Within HSE06, AlGaTe3 in Pmm2 is found to have a mean electron mass of 0.25 m_e. Within HSE06, RuGa2 in Fddd is found to have a lattice constant a of 4.725 Å, a lattice constant b of 8.173 Å, a lattice constant c of 8.680 Å, a density of 9.530 g/cm³, a mean distance to the nearest neighbour of 2.556 Å and a shortest distance from Ga to its first shell of neighbours of 2.556 Å. Experiment gives it a = 8.19, c = 8.712 Å (orthorhombic TiSi2 type, ceramic, powder XRD, on the paper's own axes). Within TASK, IrCoIn2 in P4/mmm is found to have a density of states within about 0.2 eV of the Fermi level of 0.349 states/eV per atom, a mean Fermi velocity of 5.441 10⁵ m/s, a spin polarisation near the Fermi level of -23.35 % and a largest spin moment on one atom of 1.260 μB. Within PET-OMat-S (machine-learned potential), YS in P63/mmc (started as NiAs type) is found to have an energy of formation of -1.91 eV/atom. Within PET-OMat-S (machine-learned potential), PdNi3Sn3 in Cm is found to have a shear modulus (Hill average) of 29.70 GPa, a Young's modulus (Hill average) of 81.64 GPa, a Poisson's ratio (Hill average) of 0.375, a longitudinal speed of sound in a polycrystal of 4.098 km/s, a transverse speed of sound in a polycrystal of 1.835 km/s and an elastic Debye temperature of 238.8 K. TiMnIr in Imma (on the lattice of ZrMnIr) was studied in r²SCAN, where its density of states within about 0.2 eV of the Fermi level equals 1.108 states/eV per atom, its spin polarisation near the Fermi level equals 9.63 % and its largest spin moment on one atom equals 3.294 μB. Within vdW-DF2, MgTl2HfTe4 in P42/mcm is found to have an energy of formation of -0.59 eV/atom. Within LDA, GaS in R-3m is found to have a hole mass (harmonic mean over directions) of 0.357 m_e.